DFT results

When the (010) surface of Y2SSe2 (space group Immm) (8.4 Å film) is calculated with hybrid DFT (HSE06), the calculated minimum vertical band gap is 2.305 eV.
We ran hybrid DFT (HSE06) on Al4As3InP2 (space group Imm2) and found that its calculated minimum vertical band gap is 1.909 eV and its hole eff. mass (directional harmonic avg.) is 0.299 mₑ.
We ran HSE12 on a (11-20)-oriented CuLaS2 surface (space group P3m1) (10.1 Å thick layer) and found that its calculated minimum vertical band gap is 3.021 eV.
We ran hybrid DFT (HSE06) on a (100)-oriented Ag2GeHgSe4 surface (space group I-42m) (5.9 Å thick layer) and found that its calculated minimum vertical band gap is 1.974 eV.
When GeO (space group Pca21) is calculated with DFT (LDA), the calculated minimum vertical band gap is 1.975 eV.
We ran hybrid DFT (HSE06) on a (11-20)-oriented As2K2PbSn surface (space group P3m1) (4.2 Å thick layer) and found that its calculated minimum vertical band gap is 1.592 eV.
We ran rev-vdW-DF2 on a freestanding sheet of S4ScTa (space group P2/m) (1L) (remark: doubtful: the gap is so narrow that the bands may be crossed or inverted) and found that its calculated minimum vertical band gap is 0.087 eV.
When a (100)-oriented SrTe3 surface (space group P-421m) (3.9 Å thick layer) is calculated with DFT (PBEsol), the calculated minimum vertical band gap is 1.056 eV.
We ran hybrid DFT (HSE06) on a (11-20)-oriented CdHg3S2Te2 surface (space group R3m) (6.6 Å thick layer) and found that its calculated minimum vertical band gap is 1.660 eV.
We ran DFT (LDA) on a (110)-oriented GaGe2Sb surface (space group I-42d) (4.2 Å thick layer) (remark: doubtful: the gap is so narrow that the bands may be crossed or inverted) and found that its calculated minimum vertical band gap is 0.248 eV.
When Al2AsIn2P3 (space group P3m1) is calculated with hybrid DFT (HSE06), the calculated minimum vertical band gap is 2.166 eV.
When a (100)-oriented CaMgSb surface (space group I4/mmm) (4.4 Å thick layer) is calculated with MS-PBEl, the calculated minimum vertical band gap is 0.465 eV.
When the (010) surface of SrHOI (space group Pnma) (8.4 Å film) is calculated with r2SCAN+D3(BJ), the calculated minimum vertical band gap is 4.139 eV.
Measurements on bulk Lu2O7Si2 (C2/m) find an optical gap of 7.15 eV (10 K, exciton peak in synchrotron VUV luminescence excitation). We ran HISS on a (010)-oriented Lu2O7Si2 surface (space group P21/c) (15.9 Å thick layer) and found that its calculated minimum vertical band gap is 6.596 eV.
We ran hybrid DFT (HSE06) on a (001)-oriented LaO4Sb surface (space group C2/c) (10.2 Å thick layer) and found that its calculated minimum vertical band gap is 3.786 eV.
We ran hybrid DFT (HSE06) on a (010)-oriented CdPb3SnTe5 surface (space group Cm) (6.7 Å thick layer) and found that its calculated minimum vertical band gap is 0.911 eV.